K2SrCd2Te4 (space group C2/m) (-1.6% biaxial strain in the (010) plane) was studied in HSE06, where its mean atomic volume equals 36.2 A^3/atom.
LiAlO2 (lithium aluminate) (space group P6_3/mmc) was studied in MS-PBEl, where its m_h* (harmonic average over directions) equals 1.182 m₀.
CuCd7 (space group Fmmm) was studied in PET-OMat-S (machine-learned potential), where its mean atomic volume equals 21.2 A^3/atom.
In experiments on Ag3PO4 (P-43n), the volume is 13.68 Å³/atom (diffraction). Within r2SCAN, Ag3PO4 (silver phosphate) (space group P-43m) is found to have a mean atomic volume of 14.3 A^3/atom.